Computed values

optB88-vdW gives a 2D slab of GeSe (remark: doubtful: it relaxed to a cell whose proportions differ from the given one's by over 8%) a mean 2D Young's modulus of 24.60 N/m.
PBE gives CuGaSTe [I212121] (-2.4% biaxial strain in the (010) plane, other dimensions held) (remark: doubtful) a strain energy Es of 11.56 meV per atom.
Experimentally, MgS (Fm-3m) has a bulk modulus of 78.9 GPa (powder, high-pressure equation of state). r2SCAN predicts that rock salt MgS [Fm-3m] has a bulk elastic modulus of 85 GPa.
PBEsol predicts that ZnIn2O4 [Pnma] (at 1.5 GPa) has an atomic volume of 12.7 Å^3/atom.
LDA gives tetragonal Ag3In4 [I4/mmm] (ε_biax = +3% in the (001) plane, all other strains zero) a calculated E_gap of 0.00 eV.
r2SCAN predicts that trigonal N8Nb4Ta3Zr [P3m1] (ε_biax = +1% in the (0001) plane) has a strain perpendicular to the (0001) plane of -0.492 %.
Experimentally, O2V (monoclinic M1, P21/c) has a bulk modulus of 213 GPa (300 K, high-pressure powder XRD). PBE gives tetragonal rutile O2V a bulk elastic modulus of 226 GPa.
LDA predicts that monoclinic ordered PtPdSi1.5Ge0.5 [Pm] (remark: doubtful: it includes the strain energy of another functional's geometry) has an E_f of -0.62 eV/atom.